Simulation summary

When BaSnO3 (Pm-3m) is measured, the volume is 13.87 Å³/atom (diffraction). DFT-PBE gives orthorhombic barium stannate (space group Imma, No. 74) an atomic volume of 15 Å³/atom. PBE+D3(BJ) gives WMoS3Se (space group Cm) an atomic volume of 18 Å³/atom. In the lab, Ta (Im-3m) shows a volume of 18.06 Å³/atom (diffraction). DFT-r2SCAN predicts that Ta (space group Im-3m) has an atomic volume of 18 Å³/atom. Measurements on unstrained TiO2 (P42/mnm) find a volume of 10.41 Å³/atom (diffraction). GFN1-xTB (tight binding) predicts that titanium dioxide-II (space group Pbcn, No. 60) (-0.75% biaxial strain in the (100) plane) has an atomic volume of 9 Å³/atom. MACE-MPA-0 (machine-learned potential) predicts that tetragonal InSc3YN5 (space group I4mm, No. 107) has an atomic volume of 13 Å³/atom. SevenNet-l3i5 (machine-learned potential) gives orthorhombic MoTaTi2Si4 (space group Pmm2, No. 25) an atomic volume of 15 Å³/atom. rev-vdW-DF2 gives monoclinic manganese phosphorus trisulfide (space group C2/m, No. 12) (+0.75% uniaxial strain along [010]) an atomic volume of 20 Å³/atom. DFT-PBEsol gives Si8C7Ge (space group Pm) an atomic volume of 11 Å³/atom.